Computed values

Sc5AsTe4 (space group Immm) | BLYP | volume 26.2 Å³/atom
MgCo2 (space group Fd-3m), parallel magnetic moments | DFT (PBEsol) | volume 12.7 Å³/atom
LiH3O2 (space group C2/m), (001) plane strained biaxially by -0.75% | r²SCAN+D3(BJ) | volume 7.1 Å³/atom [measured: unstrained LiH3O2 (C2/m): volume 7.59 Å³/atom (diffraction)]
GaAl2P3 (space group P3m1) | GFN1-xTB (tight binding) | volume 21.8 Å³/atom
SrP (space group P63/mmc), starting prototype: wurtzite | DFT (PBEsol) | volume 35.5 Å³/atom [measured: SrP (P-62m): volume 28.14 Å³/atom (diffraction)]
RuIr3 (space group Pm-3m) | OFR2 | volume 13.9 Å³/atom
PdNi2InSb (space group P3m1), (0001) plane strained biaxially by +3% | HSE06 hybrid DFT | volume 17.0 Å³/atom
AgCu2PTe4 (space group P1) | r2SCAN meta-GGA | volume 26.9 Å³/atom
CoNiAs (space group P4/nmm) | r2SCAN meta-GGA | volume 12.2 Å³/atom
cubic BaTiO3, (001) plane strained biaxially by -1.6% | rigid-ion Morse (force field) | volume 12.7 Å³/atom [measured: unstrained BaTiO3 (Pm-3m): volume 12.86 Å³/atom (diffraction)]
MnH2 (space group I4/mmm) | DFT-LDA (remark: not the ground state) | volume 5.1 Å³/atom
C2H6Br5SeTa (space group Cmc21), (100) plane strained biaxially by +1.6% | HSE06+D3(BJ) | volume 19.7 Å³/atom
VCo2Ga (space group Fm-3m) | DFT (PBEsol) | volume 11.5 Å³/atom [measured: volume 12.08 Å³/atom (diffraction)]
epsilon-NbN | r2SCAN meta-GGA | volume 10.8 Å³/atom [measured: NbN (Fm-3m): volume 10.47 Å³/atom (diffraction)]
SeO2 (space group P212121) | CHGNet 0.3.0+D3(BJ) (machine-learned potential) | volume 14.6 Å³/atom [measured: SeO2 (P42/mbc): volume 14.65 Å³/atom (173 K, diffraction)]
HfAgZn2 (space group Fm-3m) | WC | volume 16.1 Å³/atom